Computed values

In experiments on CsCl (Pm-3m), the band gap is 8.3 eV. When B2 CsCl (after r2SCAN+rVV10 structural relaxation) is calculated with HSE06, the computed band gap is 6.66 eV. Measurements on Al2Be3Si6O18 (P6/mcc) find a band gap of 8.9 eV (single crystal, 300 K, estimate from VUV reflection and luminescence excitation spectra). We ran HSEsol on beryl (Al$_{2}$Be$_{3}$Si$_{6}$O$_{18}$) and found that its computed least direct gap is 7.36 eV. When skutterudite Os$_{4}$CeP$_{12}$ is calculated with BEEF-vdW, the elastic constant C33 is 332 GPa, the elastic constant C44 is 118 GPa and the elastic constant C66 is 118 GPa. Experimentally, Be3Mn4Si3O12S (P-43n) has a = 8.294 Å (helvine). When Be3Mn4Si3O12S (space group P-43n) is calculated with r²SCAN, the lattice constant a is 8.259 Å. We ran r2SCAN0 on hexagonal Laves phase Os$_{2}$La and found that its spin moment of Os is 0.00 μB. Experimentally, Ga2CdS4 (I-4) has a smallest direct gap of 3.44 eV (direct, optical absorption). We ran LDA on defect chalcopyrite Ga$_{2}$CdS$_{4}$ (space group I$\bar{4}$, no. 82) and found that its computed least direct gap is 2.15 eV. We ran PBE+D3 on 1T-VSe$_{2}$ (remark: in its own antiferromagnetic order) and found that its net magnetic moment is 0.00 μB per atom. When zircon-type ScPO$_{4}$ (space group I4$_{1}$/amd, no. 141) is calculated with PBE+D3, the highest phonon at Γ with LO-TO splitting is 1168 cm⁻¹.